First-principles data

At the HSE06@PBE level, ordered CsPbBr₂.₅I₀.₅ (Cmmm, No. 65) (under biaxial strain of +1.6% in the (010) plane, other dimensions fixed) shows a computed band gap of 2.14 eV.

According to HSE06, ordered Hf₀.₅Zr₀.₅S₂ (P4̄m2, No. 115) has a computed band gap of 1.59 eV.

At the HSE06@PBE level, PdLiKBr₄ (Pmmm, No. 47) shows a computed band gap of 2.24 eV.

At the LDA level, ordered SnSe₀.₂₅Te₁.₇₅ (P3m1, No. 156) (in the W₄SeTe₇ lattice) shows a computed band gap of 0.00 eV.

At the PBE level, CrAl5 (P6322) (+1.5% biaxial strain in the (0001) plane) shows a computed band gap of 0.00 eV.

According to PBE, chalcopyrite CuBS₂ has a computed band gap of 1.75 eV. In experiments on it, the optical gap is 3.61 eV (at an unstated temperature, by diffuse reflectance, on a powder).

At the GW (G0W0@PBE) level, zinc-blende CdS shows a computed band gap of 2.15 eV. Experimentally, it has a band gap of 2.5 eV.

According to PBE, stannite-type SnMnCu₂Se₄ has a computed band gap of 0.00 eV. In experiments on SnMnCu2Se4 (kesterite, I-4), the band gap is 0.88 eV (direct).

At the HSE06 level, matlockite-type SrFBr (P4/nmm, No. 129) (-3% axial strain along [110] at fixed cross-section) shows a computed band gap of 6.46 eV.

At the PBEsol level, Pb4SeTe3 (P4/mmm) shows a computed band gap of 0.24 eV.

According to PBEsol, TiVN2 (Pmm2) (+1% biaxial strain in the (010) plane) has a computed band gap of 0.00 eV.

According to HSE06@PBE, Ga2PAs (Cm) (+1.6% uniaxial strain along [001], other dimensions held) has a computed band gap of 1.67 eV. As measured, unstrained GaP0.5As0.5 (alloy, F-43m) has a band gap of 2.05 eV.